DFT results

With Stillinger-Weber (force field), we obtain for Cd6S5Se (P3m1) a V/N of 25.3 Å³/atom. With GFN1-xTB (tight binding), we obtain for WNbS4 (P-6m2) a V/N of 16.8 Å³/atom. Calculations on CdSbAlS4 (I-4) (at 6 GPa) with DFT-PBEsol yield a V/N of 21.0 Å³/atom. Calculations on TiWCP (P-6m2) (-0.5% uniaxial strain along [0001]) with PET-MAD-S 1.6 (machine-learned potential) yield a V/N of 12.4 Å³/atom. With DFT-r2SCAN, we obtain for LiAgCl2 (R-3m) a V/N of 19.2 Å³/atom. Calculations on platinum (Fm-3m) with DFT (LDA) yield a V/N of 14.7 Å³/atom. Experimentally, it has a volume of 15.08 Å³/atom (diffraction). Calculations on SnSi4C5 (R3m) (at 3 GPa) with PET-MAD-S 1.6 (machine-learned potential) yield a V/N of 11.3 Å³/atom. With PBE+D3(BJ), we obtain for HfTaS3Te (P3m1) (at 0.5 GPa) a V/N of 21.5 Å³/atom.